How well do first-principles methods describe 54R-ZnS (R3m)?

Volume
- calculated, r2SCAN: 19.58 Å³/atom
- experiment: 19.78 Å³/atom (diffraction)